Computed values

Formula & Symmetry & Case & Theory & Remark & Result & observed \\
\hline
ThP2 (thorium phosphide) & Pnma & (102) face, alternative termination & r²SCAN+rVV10 & - & surface energy 1.30 J/m2 & - \\
CsZnCl3 (cesium zinc chloride) & P6_3/mmc & - & r²SCAN+rVV10 & - & hole self-trapping energy 0.78 eV; depth of the self-trapped hole's level 2.69 eV & - \\
ThNbRh intermetallic & P4/nmm & - & r²SCAN+rVV10 & - & volume 21.4 Å³/atom & - \\
NaAl3Ti2O9 (sodium aluminum titanium oxide) & R-3 & (0001) face & DFT-r2SCAN & - & surface energy 0.34 J/m2 & - \\
ZnTe, doped with 10^19.5 cm⁻³ Li, grown at 1000 °C with anion share 1 & - & - & HSE (33% exact exchange) defect energies with mass action & - & log10 of the holes per cm³ 19.39; supersaturation -0.226 eV & - \\
HfCl4 (hafnium chloride) & P2/c & - & DFT-HSE06 & - & calculated least direct gap 5.23 eV & - \\
ScPtZn intermetallic & Pnma & - & DFT-r2SCAN & - & energy of formation -0.99 eV/atom & - \\
Sr4P6N12S & I-43m & - & DFT-r2SCAN & - & density 3.54 g/cm³; cohesive energy 4.95 eV/atom & - \\
cubic CaSiO3 perovskite & - & - & r²SCAN+rVV10 & - & calculated band gap 4.97 eV & - \\
LaRh intermetallic & Pm-3m & - & DFT-PBE & - & net moment 0.00 μB/atom & - \\
Ac2RuPtGe2 (actinium ruthenium platinum germanide) & Imm2 & - & DFT-r2SCAN & - & density 10.14 g/cm³; energy above competing phases 80 meV/atom; cohesive energy 5.33 eV/atom; states at Fermi level 0.43 per eV per atom & - \\
Mg2SiO4 & Fd-3m & - & DFT-r2SCAN & - & bulk modulus 192 GPa & bulk modulus = 184 GPa (single crystal, single-crystal X-ray compression) \\
SnSe, doped with 10^18.63 cm⁻³ Na and 10^19.4 cm⁻³ Pb, grown at 290 °C with anion share 1 & - & - & VASP (PBEsol with hybrid band edges) & - & log10 of the holes per cm³ 18.63; acceptor level 0.00163 eV; supersaturation -0.175 eV & - \\
TiC metal gate on 2.2 nm of HfO2 over 0.4 nm of SiO2 with 1 aluminum atom(s) in the capping plane, 3 oxygen-plane and 4 contact-plane sites vacant, and 1 nitrogen plus 2 oxygen atoms in the second plane & - & - & PBEsol rigid separation & - & work of separation 9.52 J/m² & - \\
wurtzite CuH & - & - & r²SCAN+rVV10 & - & net moment 0.00 μB/atom & - \\
Gd3AlN (gadolinium aluminum nitride) & Pm-3m & - & DFT-r2SCAN & - & volume 22.6 Å³/atom & - \\
Hf2Au & I4/mmm & (001) surface, another cut & r²SCAN+rVV10 & - & surface energy 2.04 J/m2 & - \\
LaPtIn intermetallic & P-62m & - & DFT-r2SCAN & - & energy of formation -1.10 eV/atom & - \\
RbTmO2 (rubidium thulium oxide) & R-3m & - & DFT-r2SCAN & - & energy of formation -3.03 eV/atom & - \\
Hg displaced from its lattice site in GaSb at −1% strain & - & - & VASP (LDA) & - & displacement threshold 6.71 eV; least electron energy that displaces 431 keV; energy of the Frenkel pair 2.89 eV; barrier against return 0.169 eV & - \\
CsCl-type IrGa & Pm-3m & species: O2 & DFT-r2SCAN & - & energy given off on taking up O2 5.78 eV per molecule; mass that the first step takes up as O2 9.2 % & - \\
TiN electrode on a dielectric bilayer of 1.9 nm HfO2 and 0.7 nm SiO2 with 2 titanium, 3 nitrogen and 4 aluminum atoms in the capping, oxygen and contact planes respectively & - & - & our DFT code (r²SCAN) & - & threshold voltage -0.102 V; channel charge 12.6 10¹²/cm²; effective work function 4.10 eV & - \\
orthorhombic perovskite SrSnO3 & Pnma & - & DFT-r2SCAN & - & bulk modulus 162 GPa & - \\
6 µm of 4H-BN, doped to 1e16 cm⁻³ & - & - & VASP (mBJ) & an upper limit & log10 of the tunnelling current at breakdown -20 A/cm² & - \\
AuVS2 (gold vanadium sulfide) & P-6m2 & - & DFT-PBE & - & density 7.61 g/cm³; energy above competing phases -44 meV/atom; cohesive energy 4.36 eV/atom; states at Fermi level 0.09 per eV per atom & - \\
scheelite-type KTcO4 & - & - & DFT-r2SCAN & - & net moment 0.00 μB/atom & - \\
β-DyAl3 & R-3m & - & DFT-r2SCAN & - & density 5.31 g/cm³; energy above competing phases 11 meV/atom; states at Fermi level 0.28 per eV per atom & DyAl3 (phase not stated): density = 5.267 g/cm³ (X-ray density) \\
KBaAs (potassium barium arsenide) & F-43m & (211) face & r²SCAN+rVV10 & may be polar & surface energy 0.58 J/m2 & - \\
V2Co2B6H & Amm2 & - & DFT-r2SCAN & - & density 5.99 g/cm³; cohesive energy 5.72 eV/atom; states at Fermi level 0.352 per eV per atom & - \\
spinel CdGa2O4 & - & - & evGW0 & - & calculated band gap 4.12 eV & band gap = 3.5 eV (powder, diffuse reflectance) \\
La3Ni4 & R-3m & - & DFT-r2SCAN & - & net moment 0.00 μB/atom & - \\
PbF4 (lead fluoride) & I4/mmm & - & optB86b-vdW & - & volume 15.0 Å³/atom & volume = 14.48 Å³/atom (diffraction) \\